Simulation summary

With DFT-r2SCAN, we obtain for magnesium indium germanide (Mg$_{3}$InGe$_{8}$) (space group #166) a mean density of states in a window of roughly ±0.4 eV centred on E$_{F}$ of 0.225 states/eV per atom.
Calculations on Ca4As2BrI (space group R-3m) with SevenNet-0 (machine-learned potential) yield a Hill-averaged shear modulus G$_{H}$ of 12.95 GPa, a Young's modulus E in the Hill approximation of 34.22 GPa, a c$_{11}$ of 62.20 GPa, a c$_{12}$ of 28.78 GPa, a c$_{13}$ of 19.05 GPa and a c$_{33}$ of 39.84 GPa.
With DFT-PBEsol, we obtain for AlZn3P2 (space group C2/m) an average bond length from Al to its 6 closest atoms of 2.699 Å and an average bond length from Zn to its 6 closest atoms of 2.631 Å.
Calculations on barium strontium calcium phosphide (BaSrCa$_{4}$P$_{4}$) (space group #12) with PET-OMat-S+D3(BJ) (machine-learned potential) yield a transverse acoustic velocity v$_{T}$ in polycrystalline form of 2.861 km s⁻¹ and a Debye characteristic temperature from elastic data of 308.6 K.
Calculations on wurtzite BeO (space group #186) (+1% (10$\bar{1}$0) biaxial strain) with DFT-PBEsol yield a theoretical bandgap energy of 7.28 eV. Experimentally, unstrained BeO (wurtzite, P63mc) has a band gap of 10.6 eV.
Calculations on Ti4ZnInP2 (space group P-6m2) with DFT-PBEsol yield a V/N of 16.9 Å^3/atom.
Calculations on the Ti-Au-Zn compound Ti$_{3}$AuZn$_{2}$ (space group #99) with DFT-r2SCAN yield a frequency of the lowest Γ-point optical mode (negative values denote imaginary frequencies) of 91.39 cm-1.
Calculations on calcium lanthanum selenide (CaLaSe$_{2}$) (space group #123) with MACE-MPA-0 (machine-learned potential) yield a formation enthalpy of -1.98 eV/atom.
With r2SCAN+SOC, we obtain for titanium molybdenum niobium carbide (Ti$_{2}$MoNbC$_{4}$) (space group #99) a mean density of states in a window of roughly ±0.2 eV centred on E$_{F}$ of 0.346 states/eV per atom.
With DFT-HSE06, we obtain for CsTlCaBrI3 (space group Imm2) a theoretical direct band gap of 4.230 eV.
With DFT-r2SCAN, we obtain for SrPd2SiP (space group I4mm) a formation enthalpy of -0.88 eV/atom.
Calculations on the Ta-Rh compound Ta$_{3}$Rh$_{5}$ (space group #65) with DFT-PBEsol yield a frequency of the lowest Γ-point optical mode (negative values denote imaginary frequencies) of 101.1 cm-1.